Calculated properties

formula	symmetry	theory	V/N [Å³ per atom]	experiment
orthorhombic Ti2TaVO8	Pmm2	PET-OMat-S (machine-learned potential)	18.1	-
monoclinic Cu3In2AlO6	C2/m	DFT (PBEsol)	12.4	-
triclinic Ge2S3Se	P1	r2SCAN meta-GGA	25.3	-
cubic magnesium oxide (MgO)	Fm-3m	SevenNet-l3i5 (machine-learned potential)	9.6	volume 9.35 Å³/atom (300 K, diffraction)
monoclinic PbZnS2	Cm	PET-OMAD-S (machine-learned potential)	24.0	-
D022 TaAl3	I4/mmm	PET-MAD-S 1.6 (machine-learned potential)	15.6	volume 15.75 Å³/atom (293 K, diffraction)
cubic PdSbTe	P2_13	PET-MAD-S 1.6 (machine-learned potential)	24.1	volume 23.27 Å³/atom (diffraction)
cubic Si7Ge	P-43m	PET-OMat-S (machine-learned potential)	20.8	-
rhombohedral Sn4SeSO6	R3m	MACE-MPA-0 (machine-learned potential)	17.4	-
triclinic Cd6ZnHgSe8	P1	DFT (PBEsol)	27.5	-
orthorhombic PtNiGeSi	Pmc2_1	DFT (PBEsol)	14.0	-
tetragonal Al3As2Sb	I-4m2	MS2	24.9	-